DFT results

ordered Cd0.8Zn0.2S0.8Se0.2 (space group Imm2) by LDA → calculated minimum direct energy gap 0.683 eV
Ca1 Co1 O1 S1 (space group Cmc2_1) by r²SCAN → maximum atom-resolved spin moment 2.253 μ_B; vs experiment: Ca1 Co1 O1 S1 (P63mc): ordered moment 2.72 μB (for Co, 8 K, neutron powder diffraction)
Ag2 B1 Pd6(111) surface (space group Fm-3m), 13.9 Å film by HSE12s (remark: doubtful: it includes the strain energy of another functional's geometry) → E_surf 1.0 J m⁻²
H1 K1 S1 (space group Cmcm), S-site As (AsS), 1 in 8 by BEEF-vdW → energy of substitution 2.7 eV
C2 Hf1 Ta1(110) surface (space group P4/nmm), 11.3 Å film by SG4 (remark: doubtful) → N(E) within ~0.2 eV of EF 0.277 states/eV per atom
Al1 Nb1 Ru2 (space group Fm-3m), Al-site vanadium, 1 in 8 by r²SCAN → energy of substitution 1.8 eV
δ′-Ti2N(101) surface, 11.2 Å film by r²SCAN → vacuum work function 2.8 eV
N3 Ti2 Zr1 (space group P-3m1), neutral missing N atom (VN) (site 2 of 4), 48-atom cell, from the pure elements by SOGGA11 (remark: doubtful: it includes the strain energy of another functional's geometry) → defect formation energy 2.5 eV
I1 S1 Sb1 (space group C2/m), I-site Br (BrI), 1 in 12 by rVV10 → calculated width of the largest electronic gap close to EF 1.169 eV, calculated gap between the highest occupied and lowest unoccupied levels 1.169 eV; vs experiment: undoped I1 S1 Sb1 (phase not stated): optical gap 1.92 eV (optical absorption)
Al4 C5 Zr2 (space group C2/m) by LDA → N(E) within ~0.4 eV of EF 0.169 states/eV per atom
Cu1 O1 (space group P4_2/mmc), Cu-site Ge (GeCu), 1 in 16 by r²SCAN → N(E) within ~0.4 eV of EF 0.577 states/eV per atom
Fe1 Ga5 Ru4(110) surface (space group P4/mmm), 8.4 Å film by N12 → N(E) within ~0.2 eV of EF 0.930 states/eV per atom, spin polarization around the Fermi energy -6.12 %, maximum atom-resolved spin moment 2.200 μ_B